Computed values

Within HSE06, MgSc<sub>2</sub>O (space group R-3m, No. 166) is found to have an E<sub>f</sub> of -1.51 eV atom⁻¹.
Within PBEsol, KNaTeBrCl<sub>5</sub> (space group P1, No. 1) is found to have a polycrystalline shear wave velocity of 1.234 km s⁻¹ and a Debye temperature from elastic wave velocities of 130.1 K.
Within PBEsol, SnGe5C2 (space group R3m) (remark: without LO-TO splitting) is found to have a highest optical phonon frequency at Γ of 874 1/cm.
CuGaAl (space group F-43m, No. 216) was studied in HSE06, where its E<sub>f</sub> equals -0.14 eV atom⁻¹.
Ni<sub>2</sub>Si (dinickel silicide) (space group Pmmn, No. 59) was studied in LDA (remark: doubtful: it includes the strain energy of another functional's geometry), where its E<sub>f</sub> equals -0.53 eV atom⁻¹. Measurements on Ni2Si (anti-PbCl2 type, low-temperature form, Pnma) find a formation enthalpy of -132 kJ/mol (298 K).
zincblende aluminum nitride (uniaxial strain ε = -3% along [110]) was studied in r2SCAN, where its atomic volume equals 10.3 Å³ per atom. As measured, unstrained AlN (P63mc) has a volume of 10.43 Å³/atom (diffraction).
Mg<sub>3</sub>ZnSe<sub>3</sub>Te (space group Pm, No. 6) was studied in PBEsol, where its incompressibility equals 48 GPa.
BeZnSn<sub>2</sub>N<sub>4</sub> (space group I-4, No. 82) was studied in r2SCAN, where its volumetric mass density equals 6.244 g/cm³, its mean nearest-neighbour distance equals 1.905 angstrom, its lattice parameter a equals 4.576 angstrom, its length of lattice vector c equals 9.345 angstrom and its ⟨d<sub>NN</sub>⟩ (Sn site, 4-fold coordination) equals 2.075 angstrom.
Within PET-OMAD-S (machine-learned potential), Pd<sub>2</sub>AuZn<sub>3</sub> (space group P4/mmm, No. 123) is found to have an isotropic shear modulus μ (Hill approximation) of 41.47 GPa, a VRH-averaged elastic modulus E of 113.6 GPa, a C<sub>11</sub> of 190.5 GPa, a C<sub>12</sub> of 116.5 GPa, a C<sub>13</sub> of 134.6 GPa and a C<sub>33</sub> of 159.5 GPa.
Within MACE-MPA-0 (machine-learned potential), Sr<sub>2</sub>LaSbO<sub>6</sub> (space group C2/m, No. 12) is found to have an atomic volume of 15.6 Å³ per atom.
Within PBEsol, Ga<sub>3</sub>Al<sub>3</sub>P<sub>2</sub>Bi<sub>4</sub> (space group P3m1, No. 156) is found to have a C<sub>44</sub> of 19.92 GPa, a Voigt-Reuss-Hill Poisson ratio ν<sub>VRH</sub> of 0.306, a speed of sound (longitudinal, polycrystalline) of 3.653 km s⁻¹, a polycrystalline shear wave velocity of 1.931 km s⁻¹ and a Debye temperature from elastic wave velocities of 212.6 K.
Within PBEsol, CdInAsS (space group R3m) is found to have an incompressibility of 58 GPa.
Ti<sub>3</sub>CuN<sub>2</sub> (space group P6<sub>3</sub>/mmc, No. 194) was studied in PBEsol, where its atomic volume equals 11.2 Å³ per atom.
HfPt<sub>2</sub>Se<sub>6</sub> (space group R-3, No. 148) was studied in HSE06+D3(BJ), where its computed min. direct gap equals 1.579 eV and its hole effective mass m<sub>h</sub>* harmonically averaged over directions equals 0.462 m0.
HfMnCuRh (space group F-43m, No. 216) (with the lattice vectors of HfMnIrRh) was studied in HSE06, where its computed band-gap energy equals 0.00 eV.
Within PBEsol, monoclinic CdHg₃SSeTe₂ (space group Cm) is found to have an E<sub>f</sub> of -0.23 eV atom⁻¹.
Within PBEsol, Mo<sub>4</sub>C (space group I4<sub>1</sub>/amd, No. 141) is found to have a computed band-gap energy of 0.00 eV.
Within r2SCAN, Mn<sub>2</sub>CoIn (space group F-43m, No. 216) (under biaxial strain of -1% in the (111) plane) (remark: not the ground state) is found to have a lowest optical-branch frequency at the BZ center (negative for an imaginary mode) of 141.6 1/cm.
Within PBEsol, PtCd<sub>5</sub> (space group P-62m, No. 189) (with the lattice vectors of PtAg<sub>5</sub>) is found to have a ρ<sub>0λ</sub> along c of 9.449 10⁻¹⁶ Ω m².
SnO (space group Pmn21) (+1.5% shear strain between [100] and [010]) was studied in rVV10 (remark: without LO-TO splitting), where its highest optical phonon frequency at Γ equals 460 1/cm.
Within r2SCAN, InGaBP3 (space group P3m1) is found to have an atomic volume of 19.1 Å³ per atom.
Within r2SCAN+D3(BJ), ScIn<sub>3</sub>Se<sub>6</sub> (space group R3m, No. 160) is found to have a lowest optical-branch frequency at the BZ center (negative for an imaginary mode) of -67.22 1/cm.
Within MACE-MPA-0 (machine-learned potential), Ga<sub>2</sub>AlBSb<sub>4</sub> (space group P3m1, No. 156) (under biaxial strain of +2% in the (0001) plane) is found to have an energy relative to the unstrained structure of 7.286 meV per atom and a direction-averaged in-plane stress σ<sub>ip</sub> (positive for tension) of 2.123 GPa.
Ta<sub>2</sub>NbW<sub>3</sub>C<sub>3</sub> (space group P3m1, No. 156) was studied in r2SCAN, where its volumetric mass density equals 14.65 g/cm³, its mean nearest-neighbour distance equals 2.144 angstrom, its lattice parameter a equals 3.089 angstrom, its length of lattice vector c equals 14.30 angstrom and its ⟨d<sub>NN</sub>⟩ (W site, 3-fold coordination) equals 2.128 angstrom.
Within HSE06, CuAu-ordered copper indium telluride (space group P-4m2, No. 115) is found to have a computed band-gap energy of 0.83 eV. Experiment gives CuInTe2 (I-42d) a band gap of 0.95 eV.
K<sub>3</sub>F<sub>2</sub>Br (space group Immm, No. 71) was studied in SG4, where its E<sub>f</sub> equals -2.32 eV atom⁻¹.
MgZn4Te4Se (space group I-4) was studied in PBEsol, where its highest phonon frequency at q = 0 for the cell used in the calculation equals 256.4 1/cm, its ΔH<sub>mix</sub> relative to MgZn<sub>4</sub>Se<sub>5</sub> (I-4) and MgZn<sub>4</sub>Te<sub>5</sub> (I-4) equals 17.41 meV per atom and its hole effective mass m<sub>h</sub>* harmonically averaged over directions equals 0.228 m0.
LaRhAl<sub>4</sub>Si<sub>2</sub> (space group P4/mmm, No. 123) was studied in LDA, where its mean density of states in a window of roughly ±0.2 eV centred on E<sub>F</sub> equals 0.300 states/eV per atom.
K3TaTe4 (space group I-43m) was studied in SCAN+rVV10, where its E<sub>f</sub> equals -0.85 eV atom⁻¹.
CrGe (space group P213) (+1.5% biaxial strain in the (001) plane) was studied in r2SCAN (remark: without LO-TO splitting), where its highest optical phonon frequency at Γ equals 298 1/cm.
Within r2SCAN, NiCoO<sub>2</sub> (space group R-3m, No. 166) (with the lattice vectors of PtCoO<sub>2</sub>) is found to have a magnetic moment per atom of 0.25 Bohr magnetons per atom.
Within r2SCAN, Na<sub>2</sub>SnTeO<sub>6</sub> (space group R3, No. 146) (uniaxial strain ε = -1% along [0001]) is found to have a mean lateral strain ε<sub>lat</sub> of 0.095 %.